| crystal | symmetry | system | functional | remark | result | experiment |
|---|---|---|---|---|---|---|
| Pb3BiV3O12 | Cc | - | revPBE+D3 | - | ΔE_f -1.8 eV/atom | - |
| zabuyelite (Li2CO3) | C2/c | - | r²SCANh | - | ΔE_f -2.0 eV/atom | formation enthalpy = -1215.5 kJ/mol (monoclinic, 298 K) |
| rock salt CrN | - | - | r²SCAN+rVV10 | - | Γ-point TO mode frequency 393 cm^-1 | - |
| TbMnO3 | Pnma | - | AM05 | without LO-TO splitting | maximum zone-center phonon frequency (no LO-TO splitting) 629 cm^-1 | highest zone-centre phonon = 644.4 cm⁻¹ (orthorhombic perovskite, single crystal, 300 K, far-infrared reflectivity) |
| YAg | Pm-3m | - | vdW-DF-cx | - | ΔE_f -0.4 eV/atom | formation enthalpy = -53.6 kJ/mol |
| Sc5Sn3 | P63/mcm | - | BLYP | - | ΔE_f -0.6 eV/atom | - |
| Sr2InNbO6 | P21/c | - | r²SCAN+D3 | - | volume 13 Å³ per atom | volume = 13.36 Å³/atom (diffraction) |
| Sm2Mn3Sb4S12 | C2/m | - | optB88-vdW | - | volume 22 Å³ per atom | volume = 22.05 Å³/atom (293 K, diffraction) |
| BaMn2Sb2 | I4/mmm | - | vdW-DF3-opt2 | - | volume 26 Å³ per atom | - |
| Li2SO4·H2O | P21 | - | revPBE+D3 | - | lattice constant a 5.401 Å; unit cell dimension b 4.788 Å; lattice constant c 8.038 Å; unit-cell angle β 106.34 ° | a = 5.448, b = 4.834, c = 8.141 Å (single crystal, 90 K, single-crystal X-ray diffraction, on the paper's own axes) |
| rock salt CsF | Fm-3m | structure from r2SCAN relaxation | QSGW | - | calculated energy band gap 11.2 eV | band gap = 10.0 eV |
| NASICON-type RbTi2(PO4)3 | - | - | r²SCAN+D3 | - | bulk modulus B 128 GPa | bulk modulus = 104 GPa (R-3c, single crystal, high-pressure single-crystal XRD) |
| PtSe2 | P-3m1 | - | revPBE+D3 | without LO-TO splitting | maximum zone-center phonon frequency (no LO-TO splitting) 220 cm^-1 | - |
| Ba2GaSe4 | P21/c | - | RPBE | - | volume 33 Å³ per atom | - |
| Rb3Ta2AsS11 | Cc | based on the r²SCAN-rVV10 crystal structure | DFT-HSE06 | - | calculated energy band gap 2.8 eV | optical gap = 2.21 eV (powder, electronic absorption spectroscopy) |
| Heusler Co2FeGa | - | - | BEEF-vdW, with its ensemble's spread | - | ΔE_f -0.2 eV/atom | formation enthalpy = -103.2 kJ/mol (powder, 298 K, high-temperature direct synthesis calorimetry) |